DFT results

When Ti₄Si₃Ge (space group P2/m) is calculated with MACE-MPA-0 (machine-learned potential) (remark: doubtful), the formation enthalpy is -0.51 eV atom⁻¹. We ran PBE on TaVC (space group P3m1) and found that its formation enthalpy is -0.52 eV atom⁻¹. In experiments on RbH2PO4 (I-42d), the formation enthalpy is -1569.7 kJ/mol (298 K). When rubidium dihydrogen phosphate (RbH₂PO₄) (space group P2₁/m) is calculated with PBE+D3(BJ) (remark: doubtful: it includes the strain energy of another functional's geometry), the formation enthalpy is -1.89 eV atom⁻¹. We ran PBE on barium tetrafluorostannate (BaSnF₄) (space group P2₁) and found that its formation enthalpy is -3.06 eV atom⁻¹. When strontium iron niobate (Sr₂FeNbO₆) (space group P4/mmm) is calculated with LAK (remark: doubtful: it includes the strain energy of another functional's geometry), the formation enthalpy is -2.85 eV atom⁻¹. We ran r2SCAN on ZnCdSb₂O₇ (space group Imma) and found that its formation enthalpy is -1.52 eV atom⁻¹. We ran revPBE on zinc silicon nitride (ZnSiN₂) (space group R3m) and found that its formation enthalpy is -0.34 eV atom⁻¹. When CdMgSSe (space group Pmm2) is calculated with r2SCAN, the formation enthalpy is -1.17 eV atom⁻¹. We ran PET-OMAD-S (machine-learned potential) on In₂AlNSb₂ (space group I-4m2) and found that its formation enthalpy is 0.14 eV atom⁻¹. When In2ClI (space group Amm2) is calculated with LDA, the formation enthalpy is -0.83 eV atom⁻¹. When KLaTi₂Se₆ (space group P4/mmm) is calculated with PBE (remark: doubtful: it includes the strain energy of another functional's geometry), the formation enthalpy is -1.21 eV atom⁻¹. In experiments on CdS (F-43m), the formation enthalpy is -147.6 kJ/mol, or -0.7651 eV/atom (powder, 298 K, oxide melt drop solution calorimetry). When zinc blende cadmium sulfide is calculated with SevenNet-0 (machine-learned potential) (remark: doubtful: it includes the strain energy of another functional's geometry), the formation enthalpy is -0.63 eV atom⁻¹.